First-principles data

crystal, symmetry, system, experiment, functional, result
YCu₄Be, P-6m2, -, -, DFT (r2SCAN), plasma energy in r2SCAN 5.96 eV; resistivity at 300 K of a square wire 8 nm wide in r2SCAN 17.3 μΩ cm; phonon-limited resistivity at 77 K by Ziman's formula in r2SCAN 2.69 μΩ cm; Drude lifetime of the electrons at 300 K in r2SCAN 8.6 fs; rise of the phonon-limited resistivity with temperature at 300 K in r2SCAN 0.367 % per K; ratio of the highest to the lowest resistivity by direction in r2SCAN 1.56
Ca₂LaGeN (110), P4/mmm, -, -, DFT (r2SCAN), ionization potential 1.92 eV
Ti₃PbC (111), Pm-3m, -, -, DFT-LDA, surface energy 2.20 J/m²
Fe6Ga2Al, P-3m1, "double counting: fixed, bands: r2scan, kelvin: 600, wavelength: 5000", -, "r2SCAN+DMFT at 600 K with a fixed double counting, paramagnetic, from the conductivity under 0.5 eV", plasma energy of the conductivity under 0.5 eV by DMFT 3.92 eV
NaInS₂, R-3m, -, -, "G₀W₀@r2SCAN, with spin-orbit coupling where it matters, at 300 K", density-of-states mass of the holes by G0W0 4.97 mₑ
Fe₃CoB₄, Pm, -, -, DFT (r2SCAN), ratio of the second-greatest to the greatest of the three principal plasma energies 0.89; share of sunlight that a flat surface absorbs 43 %; transmittance of daylight through a film 10 nm thick 23 %; plasmonic quality −ε1/ε2 at 633 nm 0.00; reflectance at 633 nm 53 %; contrast of the reflectance between polarisations at 633 nm 7 points
Rh2SnAs, P-6m2, -, -, DFT (r2SCAN), root-mean-square Fermi velocity 7.58 10⁵ m/s; plasma frequency along a 7.04 eV; plasma frequency along b 7.04 eV; plasma frequency along c 4.29 eV
Ba₃Lu₄O₉, R3, -, "band gap 5.64 eV (powder, diffuse reflectance)", hybrid DFT (HSE06), theoretical least direct gap 5.00 eV